crystal & space group & case & functional & volume [A^3/atom] & expt. \\
\hline
trigonal OsTcCl$_{6}$ & P$\bar{3}$1m & - & r2SCAN+rVV10 & 23.2 & - \\
Sc3PdGa5 & P-62m & no spin & r2SCAN & 17.4 & - \\
Cd3(AsO4)2 & C2 & - & r2SCAN & 14.2 & Cd3(AsO4)2 (P21/c): volume = 13.91 Å³/atom (diffraction) \\
rhombohedral RbPt$_{4}$Ge$_{2}$ & R$\bar{3}$m & - & r2SCAN & 20.9 & - \\
cubic Rh$_{3}$AlC & Pm$\bar{3}$m & - & r2SCAN & 12.8 & - \\
SrCo2ThO6 & P1 & - & r2SCANh & 11.3 & - \\
cubic Hg$_{3}$O$_{2}$Cl$_{2}$ & I2$_{1}$3 & - & r2SCAN+rVV10 & 22.7 & Hg3O2Cl2 (P21/c): volume = 19.60 Å³/atom (diffraction) \\
orthorhombic CsCu$_{2}$NbS$_{4}$ & Ama2 & - & PBE & 26.6 & - \\